Calculated properties

Crystal, Symmetry, System, Theory, Remark, Result, expt.
Tl2S, R3, -, LAK, it relaxed far from the starting structure, calculated band-gap energy 0.94 eV, "band gap 1.12 eV (anti-CdI2-type superstructure, optical absorption)"
cubic LaH₂, -, -, r²SCAN, -, a 5.666 Å, "a = 5.66 Å (fcc, approximate value, X-ray diffraction)"
AlB2-type TiB₂, "P6/mmm, no. 191", -, optB88-vdW, -, elastic tensor component C33 441 GPa; elastic tensor component C44 250 GPa; elastic tensor component C66 284 GPa, "C33 440 GPa (hexagonal, single crystal, 298 K), C44 260 GPa (single crystal, dynamic resonance), C66 302.7 GPa (resonant ultrasound spectroscopy)"
B20 OsSi, -, at the r2SCAN geometry, CAM-B3LYP, -, calculated smallest direct gap 3.76 eV, band gap 0.34 eV (cubic)
V₃BiPb₃O₁₂, "Cc, no. 9", -, LAK, -, atomic volume 17.1 Å3/atom, -
TiCoSn, F-43m, -, PBEsol, -, a 5.873 Å, "a = 5.997 Å (C1_b half-Heusler, 298 K)"
BN, "F-43m, no. 216", -, revTPSS, -, atomic volume 5.9 Å3/atom, volume 5.91 Å³/atom (diffraction)
lime (CaO), -, -, optB86b-vdW, -, K0 114 GPa, "bulk modulus 105.9 GPa (lime, adiabatic, ultrasonic)"